## YPdAg₂ in I4/mmm
r2SCAN meta-GGA results
magnetic moment per atom: 0.00 μB/atom

## spinel zinc indate
r²SCAN+U results
magnetic moment per atom: 0.00 μB/atom

## (10-12) Sc₂InTe surface in P6₃/mmc
r²SCAN+rVV10 results
work function Φ: 3.20 eV

## (0001) Sc₃C₂ surface in R-3m
r²SCAN+rVV10 results
work function Φ: 3.88 eV

## scheelite-type lutetium orthovanadate
r2SCAN meta-GGA results
ΔHf: -3.23 eV per atom

## gallium sesquisulfide in R-3c
r²SCAN+rVV10 results
atomic volume: 18.0 Å3/atom
measured: Ga2S3 (Cc): volume 21.34 Å³/atom (294 K, diffraction)

## Sc₃BO₆ in Cmc2₁
HSE06 hybrid DFT results
calculated direct band gap: 5.64 eV

## (20-25) Ca₂Rh₃Si surface in R-3m
r2SCAN meta-GGA results
work function Φ: 3.19 eV

## ScSbS₃ in P2₁/m
r2SCAN meta-GGA results
ε∞ (r2SCAN): 8.16

## (11-20) Au₂Cd₃ surface in R-3m
r2SCAN meta-GGA results
surface energy: 0.72 J/m^2

## D8m pentamolybdenum trisilicide
r2SCAN meta-GGA results
elongation of the equilibrium crystal shape: 1
flatness of the minimum-surface-energy crystal shape: 1.037
proportion of the equilibrium particle surface occupied by the dominant facet type: 24 %
average surface energy of the equilibrium crystal shape: 2.52 J/m^2
formation energy of a 5 nm nanoparticle: -0.125 eV per atom
degree of sphericity of the equilibrium crystal habit: 0.98

## Sc₄Sb₃S in Cmmm
GGA-PBEsol results
average surface energy of the equilibrium crystal shape: 0.561 J/m^2
proportion of the equilibrium particle surface occupied by the dominant facet type: 69 %
flatness of the minimum-surface-energy crystal shape: 1.01
elongation of the equilibrium crystal shape: 1.11
degree of sphericity of the equilibrium crystal habit: 0.81
formation energy of a 5 nm nanoparticle: -1.075 eV per atom

## Ti₄GeSi₇ in P-1
r2SCAN meta-GGA results
ΔHf: -0.52 eV per atom

## Zn2Al2S5 in C2, neutral Zn vacancy, Zn-rich
r2SCAN meta-GGA results
E_f: 4.12 eV

## Ti2NbZn in Fm-3m, (331) surface
r2SCAN meta-GGA results
work function Φ: 4.02 eV

## BaSrZrSnO₆ in F-43m
PBE0 results
calculated direct band gap: 6.84 eV
calculated E_gap with SO coupling: 6.83 eV
mass per unit volume: 6.28 g/cm3
energy relative to competing phases: 20 meV atom⁻¹

## Na₂GeTeO₆ in P-31c
HSE06+D3 results
ΔHf: -1.65 eV per atom

## Ca₃GeSi₂O₉ in C2/c
r2SCAN meta-GGA results
mass per unit volume: 3.21 g/cm3
energy relative to competing phases: 31 meV atom⁻¹
energy of cohesion: 6.00 eV per atom

## BaMgO₂ in P3₁21
HSE06 hybrid DFT results
minimum vertical separation between the two lowest conduction bands near the CBM (HSE06, up to 5 eV): 0.98 eV

## (0001) lithium lead iodide surface in R-3
r²SCAN+rVV10 results
surface energy: 0.07 J/m^2

## GdNiO3 in Pnma
r2SCAN meta-GGA results
mass per unit volume: 8.16 g/cm3
energy relative to competing phases: -68 meV atom⁻¹
energy of cohesion: 5.90 eV per atom

## Sb₁₆Se₂₁S₃ in P-1, Sn atom occupying a Se lattice site (SnSe)
r²SCAN+rVV10, against HSE06's band edges results
donor ionisation energy (EC − ED): 0.80 eV
acceptor level above the VBM: 1.10 eV
min(ET − EV, EC − ET) for the deepest defect level: 0.68 eV
defect PL peak position: 0.63 eV
classical carrier capture barrier ΔEb: 0.31 eV

## NaAuIn2 in Cmcm
r2SCAN meta-GGA results
ΔHf: -0.38 eV per atom

## (001) Pr₂NiGa₁₂ surface in P4/nbm, spin-unpolarized
r2SCAN meta-GGA results
work function Φ: 4.66 eV

## Zr₂CoAl₃ in R-3m
r2SCAN meta-GGA results
transport spin polarization (negative if minority spins dominate): 0.00 %
lowest plasma frequency ωp along any direction: 2.32 eV
ħω_p (largest principal component): 2.97 eV
ρ0λ: 23.2 10⁻¹⁶ Ω m²
best-axis ρλ product: 17.5 10⁻¹⁶ Ω m²
product of bulk resistivity and mean free path along the least favourable axis: 27.8 10⁻¹⁶ Ω m²

## Fe₃Rh₄Si in R-3m
r2SCAN meta-GGA results
highest magnetic moment on any atom: 3.32 Bohr magnetons
net magnetization: 1.37 T
abs((N_↑ − N_↓)/(N_↑ + N_↓)) at EF: 64 %
magnetic energy difference ΔE = E_other − EFM (lowest-energy other order): 20 meV per magnetic atom

## Hf₂ZrN in P6₃/mmc
r2SCAN meta-GGA results
ΔHf: -0.96 eV per atom

## (1-10) beta-bismuth tantalate surface
r2SCAN meta-GGA results
surface energy: 0.79 J/m^2

## Ir2HfIn in I4/mmm
r2SCAN meta-GGA results
shear modulus G: 106 GPa
Young's modulus E: 274 GPa

## (20-1) Nb₃WMo₆ surface in P2₁/m
r2SCAN meta-GGA results
surface energy: 3.19 J/m^2

## LaZn₃Ge in Cmcm
r²SCAN+rVV10 results
calculated E_gap: 0.00 eV

## (110) iron monoaluminide surface in P4/mmm
r2SCAN meta-GGA results
work function Φ: 4.58 eV